Calculated properties

SrMgAu2Sn (I-4m2); SevenNet-0 (machine-learned potential); C44 13.28 GPa; isotropic Poisson ratio (VRH) 0.397; longitudinal sound velocity vl (polycrystalline) 2.983 km s⁻¹; transverse acoustic velocity vT in polycrystalline form 1.234 km s⁻¹; ΘD (elastic) 142.4 K
Al3P2As (P3m1); r2SCAN; cell volume per atom 21.2 Å^3/atom
LiTcF6 (Fm-3m, no. 225); rVV10; cell volume per atom 14.5 Å^3/atom
NbNi2Zn (P4/mmm, no. 123); SCAN; computed E_gap 0.00 eV
AgSeO3 (P21/m, no. 11), +3% biaxial strain parallel to (001); MACE-MPA-0 (machine-learned potential); lowest zone-center optical phonon frequency (negative if imaginary) -287.2 1/cm
HfW (P4/nmm, no. 129); PET-OMat-S (machine-learned potential); lowest zone-center optical phonon frequency (negative if imaginary) 99.09 1/cm
yttrium fluoroselenide (P63mc, no. 186); rMGGAC; orientationally averaged effective hole mass (harmonic average) 1.790 m0
HfZrIr2As2 (P-4m2, no. 115); r2SCAN (remark: doubtful: the gap is so narrow that the bands may be inverted); orientationally averaged effective hole mass (harmonic average) 0.124 m0
CsSrH2F (P4/mmm, no. 123), +3% biaxial strain parallel to (001); r2SCAN+D3(BJ); cell volume per atom 23.2 Å^3/atom
TaZrWMo (P4mm, no. 99); HSE06; lowest zone-center optical phonon frequency (negative if imaginary) 101.6 1/cm
Cd2SnZn2Te5 (Imm2, no. 44); PBEsol; lowest zone-center optical phonon frequency (negative if imaginary) 18.94 1/cm
Cu7Al (P-6m2, no. 187); PET-MAD-S 1.6 (machine-learned potential); cell volume per atom 11.8 Å^3/atom
Ba2Ca4Sr3Mg3 (C2/m, no. 12); SG4; N(E) within ~0.4 eV of EF 1.119 states/eV per atom; ΔH_mix relative to Ba2SrMg (P4/mmm) and Ca2SrMg (P4/mmm) 5.648 meV/atom
cubic perovskite cesium cadmium chloride; LDA; cell volume per atom 26.6 Å^3/atom [lab value: volume = 28.12 Å³/atom (diffraction)]
SnSe3 (P4/mmm, no. 123); vdW-DF3-opt1 (remark: doubtful); N(E) within ~0.2 eV of EF 0.538 states/eV per atom; avg. Fermi velocity vF 9.008 10⁵ m/s
K2CdBr3Cl (Cm, no. 8); DD-r2SCANH; computed E_gap 5.96 eV